{"compound": "Sr3As2", "space_group": "Immm", "method": "HSE06 hybrid DFT", "computed band gap [eV]": 0.61}
{"compound": "PuCo3", "space_group": "R-3m", "method": "N12", "magnetic moment [μB per atom]": 0.25}
{"compound": "NiIr5", "space_group": "Cmmm", "system": "biaxial ε∥ = +1%, (001) plane", "method": "r2SCAN meta-GGA", "density of states within about 0.2 eV of the Fermi level [states/eV per atom]": 1.235, "energy relative to the unstrained cell [meV/atom]": 4.226, "mean in-plane stress, positive in tension [GPa]": 4.946}
{"compound": "Fe4IrMnSi2", "space_group": "P-4m2", "method": "PET-OMat-S (machine-learned potential)", "elastic constant C44 [GPa]": 116.7, "Poisson's ratio (Hill average)": 0.322, "longitudinal speed of sound in a polycrystal [km/s]": 5.650, "transverse speed of sound in a polycrystal [km/s]": 2.894, "elastic Debye temperature [K]": 425.8}
{"compound": "Ba2SiOSe3", "space_group": "P2_1/m", "method": "r2SCAN meta-GGA", "volume [Å³ per atom]": 30.6}
{"compound": "YbFeIn5", "space_group": "P4/mmm", "method": "PBEsol+SOC", "remark": "not the ground state; 4f moments left out", "density of states within about 0.2 eV of the Fermi level [states/eV per atom]": 0.736, "largest spin moment on one atom [μB]": 1.644, "largest orbital moment on one atom, in size [μB]": 0.101}
{"compound": "La2In2Ge2O", "space_group": "I4/mmm", "method": "mBEEF", "density of states within about 0.2 eV of the Fermi level [states/eV per atom]": 0.506}
{"compound": "calcium metatantalate (CaTa2O6)", "space_group": "P4/mmm", "method": "HSE06 hybrid DFT", "volume [Å³ per atom]": 13.4, "observed": "CaTa2O6 (Pnma): volume = 12.41 Å³/atom (diffraction)"}